Calculations on the (1 0 -1) face of Mn16TiSi15O48 in P1 with r2SCAN+U yield a surface energy of 0.89 J/m2.
Calculations on C40 TaGe2 with DFT (r2SCAN) yield a volume of 16.0 Å³/atom. As measured, TaGe2 (P6222) has a volume of 15.79 Å³/atom (diffraction).
Calculations on Y16Al15VO48 in P-1 with r2SCAN0 yield a calculated band gap of 4.60 eV.
With RPBE, we obtain for the (10-11) surface of HfMn6Ge6 in P6/mmm a surface energy of 1.36 J/m2.
Calculations on ZrNbN2 in P4/mmm with DFT (r2SCAN) yield an elongation of the equilibrium shape of 1.09, a flatness of the equilibrium shape of 1, a mean surface energy of the equilibrium shape of 1.41 J/m², a formation energy of a 5 nm particle of -1.361 eV per atom and a share of the equilibrium shape on {001} of 31.5 %.
With DFT (PBEsol), we obtain for the (010) surface of Zr7In3N2 in Cmmm a surface energy of 1.23 J/m2.
Calculations on VW3 in Fm-3m with DFT (r2SCAN) yield a bulk modulus of 291 GPa.
With r2SCAN+rVV10, we obtain for the (3 3 -1) face of Zn3TeSe2 in Cc a surface energy of 0.50 J/m2.
Calculations on Ag5TlIn7 in Imm2 with DFT (r2SCAN) yield a bulk modulus of 60 GPa.
With r2SCAN+rVV10, we obtain for Li4BaMg2 in Cmmm (face: (0 1 0)) a surface energy of the lowest termination of (010) of 0.34 J/m² and a work function of the lowest termination of (010) of 2.30 eV.
With hybrid DFT (HSE06), we obtain for KGaTe2 in I-42d a formation energy of -0.79 eV/atom.
Calculations on TlAlTe2 in I4/mcm with DFT (r2SCAN) yield a formation energy of -0.57 eV/atom.
With DFT (r2SCAN), we obtain for LiSi in I41/a a bulk modulus of 56 GPa.
With DFT (r2SCAN), we obtain for Sc3TeS in P21/m a volume of 21.2 Å³/atom.
Calculations on CaZnOS in P63mc with DFT (r2SCAN) yield a bulk modulus of 78 GPa.
Calculations on NbNi in R-3m with DFT (r2SCAN) yield a density of 8.98 g/cm³, an energy above competing phases of 11 meV/atom, a cohesive energy of 5.75 eV/atom and a states at Fermi level of 0.88 per eV per atom.
Calculations on Gd7LuV8F48 in Fm-3m with r2SCAN+U yield a density of 3.78 g/cm³ and an energy above competing phases of 68 meV/atom.
Calculations on CsLaP2S6 in P21/c with PBEsol ΔSCF, scaled to measurement yield an estimated energy of Ce³⁺'s lowest 4f-5d absorption of 3.56 eV.
With r2SCAN+rVV10, we obtain for a neutral vacant Te site (Va_{Te}) in Ba2MnTe3 in Pnma a change of the net moment by a vacancy of 0.00 μB.
With DFT (r2SCAN), we obtain for the (1 1 0) face of Mg3Ni2Ga in Fd-3m (remark: on the Mg2Ni2Ga side of (110)) a barrier to splitting gaseous H2 in r2SCAN of 0 eV.
With DFT (r2SCAN), we obtain for Sr3Ge2N2 in P21/m a magnetic moment of 0.00 μB/atom.
With DFT (r2SCAN), we obtain for Re7B3 in P63mc a volume of 11.9 Å³/atom.
Calculations on the (110) surface of Co4Al3Ge in Im-3m with DFT (r2SCAN) yield an adsorption energy of whole N2 in r2SCAN of -0.71 eV.
Calculations on the (10-10) face of TbRu3B2 in P6/mmm with RPBE yield an adsorption energy of H by RPBE of -0.85 eV, an adsorption energy of N by RPBE of -1.31 eV and an adsorption energy of H less that of N by RPBE of 0.46 eV.
Calculations on a neutral Cu vacancy in KHo2CuSe4 in Cmcm (Cu-rich) with DFT (r2SCAN) yield a formation energy of 0.64 eV.
Calculations on rutile SnO2 (start: r²SCAN) with G0W0 from r2SCAN yield a least direct gap by G0W0 from r2SCAN of 3.31 eV and an excess of the least direct gap over the band gap by G0W0 from r2SCAN of 0.00 eV. In experiments on it, the band gap is 3.6 eV (300 K, optical).
With DFT (r2SCAN), we obtain for Ir2ZrIn in I4/mmm a density of 14.35 g/cm³, an energy above competing phases of -22 meV/atom, a cohesive energy of 6.31 eV/atom and a states at Fermi level of 0.23 per eV per atom.
With DFT (r2SCAN), we obtain for the (10-10) face of Th2Si3 in P6/mmm an adsorption energy of whole H2 in r2SCAN of -0.15 eV.
With DFT (r2SCAN), we obtain for La3O3(PO4) in C2/m a magnetic moment of 0.00 μB/atom.
With DFT (r2SCAN), we obtain for Mg6PdIn3 in P21/m a magnetic moment of 0.00 μB/atom.
With hybrid DFT (HSE06), we obtain for cubic La2O3 in Ia-3 a magnetic moment of 0.00 μB/atom.
With the study of doping limits (r2SCAN+rVV10, against HSE06's band edges), we obtain for Ag2HgGeS4 in Pc a n-type doping limit below the conduction-band bottom of 0.33 eV and a p-type doping limit above the valence-band top of 0.44 eV.